Calculated properties

Q: What does r2SCAN give for Ti2NiAl3 [No. 156] (at the lattice parameters of Ti2AgAl3)?
A: The computed band gap is 0.00 eV.

Q: What does PBEsol give for HgIn2Se2 [No. 166] (remark: doubtful: it relaxed to a cell whose proportions differ from the given one's by over 8%)?
A: The elastic Debye temperature is 127.5 K.

Task: estimate the HSE06 result for SiS2 [Ibam].
Answer: lowest optical phonon at the zone centre (negative if imaginary) -56.76 cm⁻¹

Q: What does WC give for Mg3ZnTe4 [No. 121] (remark: doubtful: it includes the strain energy of another functional's geometry)?
A: The energy of formation is -0.72 eV/atom.

Q: What does r2SCAN give for SrP3 [No. 12]?
A: The lowest optical phonon at the zone centre (negative if imaginary) is 77.75 cm⁻¹.

Q: What does PBEsol give for ZnAgIn [No. 129]?
A: The bulk modulus is 79 GPa.

Q: What does PBEsol give for CaGeF6 [No. 225]?
A: The shear modulus (Hill average) is 26.05 GPa, the Young's modulus (Hill average) is 68.68 GPa, the energy relative to the R-3 structure is 2.47 meV/atom and the Poisson's ratio (Hill average) is 0.318.

Task: estimate the r2SCAN0 result for RbFeS2 [No. 15] (at the lattice parameters of RbFeSe2).
Answer: largest spin moment on one atom 3.865 μB

Q: What does WC give for Ag4Cd2Si2Se7S [No. 6] (remark: doubtful: it includes the strain energy of another functional's geometry)?
A: The energy of mixing from Ag2CdSiS4 and Ag2CdSiSe4 in the Pmn21 structure is -0.661 meV/atom.

Q: What does MACE-MPA-0 (machine-learned potential) give for RbO2Cl [C2/c] (remark: doubtful: it relaxed to a cell whose proportions differ from the given one's by over 8%; without LO-TO splitting)?
A: The top optical phonon is 799 cm-1.

In experiments on unstrained AlN (P63mc), the volume is 10.43 Å³/atom (diffraction).
Q: What does PBEsol give for AlN [R3m] (-0.8% uniaxial strain along [0001])?
A: The volume is 10.4 Å³/atom.

Q: What does r2SCAN+rVV10 give for HfSTe [No. 12]?
A: The energy of formation is -1.39 eV/atom.

Q: What does MS-B86bl give for RbGeSbBr6 [P312]?
A: The volume is 42.1 Å³/atom.

Q: What does EAM (force field) give for Co2NiAl [No. 123] (remark: doubtful: it relaxed to a cell whose proportions differ from the given one's by over 8%)?
A: The volume is 12.3 Å³/atom.

Q: What does PET-OMat-S (machine-learned potential) give for LaCoP [No. 109]?
A: The volume is 18.9 Å³/atom.

Task: estimate the PBEsol result for Fr2Tl3InCl6 [No. 38].
Answer: energy of formation -1.23 eV/atom